We ran DFT-PBEsol on K2MgI4 in Cmmm and found that its electron band mass is 0.38 m0.

As measured, ZrGeO4 (I41/a) has a bulk modulus of 238 GPa (high-pressure angle-dispersive powder X-ray diffraction). When ZrGeO₄ in Cmmm is calculated with rigid-ion Morse (force field), the compression modulus is 275 GPa.

We ran rVV10 on C₂₂H₁₂O₄ in P1̄ (remark: doubtful: the cell isn't fully relaxed) and found that its softest optical mode frequency at q = 0 (negative if unstable) is 36.90 cm-1.

We ran DFT-HSE06 on Rb3BiAs6Se12 in P-3 and found that its calculated E_g is 2.24 eV.

When SrLa2Nb2O9 in I4/mmm is calculated with DFT-r2SCAN (remark: doubtful), the direction-averaged hole mass m_h (harmonic mean) is 2.435 m0.

We ran r2SCAN+D3(BJ) on C₃H₆N₈ in P1̄ ((001)-plane biaxial strain: +2%, cell clamped out of plane) and found that its average distance from each atom to its closest neighbor is 1.165 Å, its shortest C nearest-neighbour distance is 1.306 Å and its distance from C to its farthest first-shell neighbor is 1.389 Å.

When CaYPd₄Si₂P₂ in P4mm (+1% uniaxial deformation along [110]) is calculated with DFT-r2SCAN, the spectral reflectance at 589 nm is 43.25 %, the index of refraction at 589 nm is 2.411, the k at 589 nm is 2.315, the index of refraction at 193 nm is 1.883 and the k at 193 nm is 1.636.

We ran DFT-PBEsol on Eu₃SnZnTe₅ in R3m ((0001)-plane biaxial strain: +1.5%) and found that its a is 4.465 Å, its lattice parameter c is 53.65 Å, its density ρ is 6.872 g/cc, its average distance from each atom to its closest neighbor is 3.113 Å, its shortest Zn nearest-neighbour distance is 2.957 Å and its distance from Zn to its farthest first-shell neighbor is 2.974 Å.

We ran DFT-r2SCAN on Co₂PdCu₂ in C2/m (remark: doubtful: it includes the strain energy of another functional's geometry) and found that its ΔH_f is 0.08 eV per atom.

We ran DFT-r2SCAN on Cu2UF6 in P321 and found that its maximum local spin moment is 1.842 μB.

We ran DFT-HSE06 on GaIn3AlN5 in R3m (-2.25% uniaxial strain along [11-20]) and found that its a is 3.369 Å, its lattice parameter c is 41.73 Å, its density ρ is 6.309 g/cc, its average distance from each atom to its closest neighbor is 2.010 Å, its shortest Ga nearest-neighbour distance is 1.919 Å and its distance from Ga to its farthest first-shell neighbor is 2.044 Å.

We ran DFT-r2SCAN on Ag₃AuIn₅Sn₃ in Cm and found that its DOS near E_F (about ±0.4 eV) is 0.348 states/eV per atom.

We ran DFT-PBEsol on Ca₄As₂ClI in R3m (R3m-ordered, unlike-pair fraction 20%) and found that its calculated E_g is 1.20 eV.

When La₇YO₁₂ in Pm (pressurized to 6 GPa) is calculated with DFT (LDA), the calculated E_g is 2.14 eV.

When Cs2TeCl4I2 in I4/m is calculated with DFT-r2SCAN, the elastic stiffness constant C13 is 9.14 GPa, the elastic stiffness constant C33 is 14.03 GPa, the elastic stiffness constant C44 is 7.34 GPa, the polycrystalline Poisson's ratio ν (Hill average) is 0.281, the longitudinal acoustic velocity (polycrystalline average) is 2.242 km/s and the polycrystalline transverse sound velocity is 1.238 km/s.

We ran mBJ on AcCd2BiO6 in R3 (-1.2% biaxial strain in the (0001) plane) and found that its calculated direct band gap is 2.529 eV.

When HfIrSb in P4̄2m is calculated with DFT (LDA) (remark: doubtful: it includes the strain energy of another functional's geometry), the ΔH_f is -0.66 eV per atom.

Experimentally, InSb (F-43m) at ambient pressure has a volume of 33.98 Å³/atom (diffraction). We ran vdW-DF3-opt2 on rock-salt InSb in Fm-3m (at 1 GPa) and found that its V/N is 28.0 Å^3/atom.

When Ca₂TaSnO₆ in R3 is calculated with MACE-MPA-0 (machine-learned potential), the Voigt–Reuss–Hill shear modulus is 40.33 GPa, the E_VRH is 106.0 GPa, the elastic stiffness constant C11 is 190.4 GPa, the elastic stiffness constant C12 is 88.87 GPa, the elastic stiffness constant C13 is 58.08 GPa and the elastic stiffness constant C33 is 111.8 GPa.

We ran DFT-r2SCAN on Mg₂SnSiAs₄ in I4̄ and found that its calculated direct band gap is 1.552 eV.

When Ni₆Al₅Pb in Cmmm is calculated with DFT-HSE06, the V/N is 12.6 Å^3/atom.

We ran HSE12s on AgCrP₂S₆ in P2/c (+1.2% uniaxial deformation along [001]) (remark: not the ground state) and found that its total magnetic moment per atom is 0.30 Bohr magnetons per atom.

When TaNbC₂ in P6̄m2 (pressurized to 10 GPa) is calculated with DFT-r2SCAN, the volume strain ε_V is -2.900 %.

We ran PBEsol+DMFT on Cr₃Mg₄Al₄ in Cm and found that its largest paramagnetic-state d-shell local moment at long times is 3.775 μB and its largest instantaneous d-electron local moment is 3.944 μB.